Calculated properties

Calculations on YNbO4 (space group P2/c, no. 13) with PBE0@PBE yield a calculated electronic band gap of 6.11 eV. In experiments on YNbO4 (monoclinic fergusonite, C2/c), the band gap is 4.55 eV (powder, UV-vis diffuse reflectance).

With GGA-PBE, we obtain for a (10-10) film of Ta2C (about 11 Å thick, with W for the outermost Ta) a calculated electronic band gap of 0.00 eV.

Calculations on La3LuN4 (space group Pm-3m) with optB88-vdW yield a calculated electronic band gap of 0.00 eV.

Calculations on Bi3SbS2TeSe3 (space group Cm, no. 8) with DFT-LDA yield a calculated electronic band gap of 0.33 eV.

With HSE06@PBE, we obtain for Cd2HgZn2Se3S2 (space group Cm, no. 8) a calculated electronic band gap of 1.23 eV.

With HSE, we obtain for Ga5N2PAs2 (space group Cm) a calculated electronic band gap of 0.00 eV.

With HSE, we obtain for AlBN2 (space group P3m1) a calculated electronic band gap of 5.61 eV.

Calculations on YScGaAlN4 (space group P2/m) with HSE03 yield a calculated electronic band gap of 1.56 eV.

With HSE, we obtain for In2PAs (space group R3m) a calculated electronic band gap of 0.59 eV.

Calculations on a 2D form of TaSn2S5Se (space group Cm, no. 8) (2-layer-thick film) with PBE+D3(BJ) yield a calculated electronic band gap of 0.00 eV.

With DFT-LDA, we obtain for a sheet of 1T-PtSe2 (space group P-3m1) (1 layer) a calculated electronic band gap of 1.33 eV. Experimentally, PtSe2 (P-3m1) has a band gap of 0.2 eV (film, 4 layers, 77 K, scanning tunnelling spectroscopy).

With HSE, we obtain for FeTeSe (space group Pmn21) a calculated electronic band gap of 1.35 eV.